Simulation summary

| Compound | Case | Functional | Vacuum work function [eV] | observed |
|---|---|---|---|---|
| MnP-type IrSi(001) surface | 6.3 Å thick film | PBEsol | 4.97 | IrSi (Pnma): work function = 5.08 eV (photoemission in UHV) |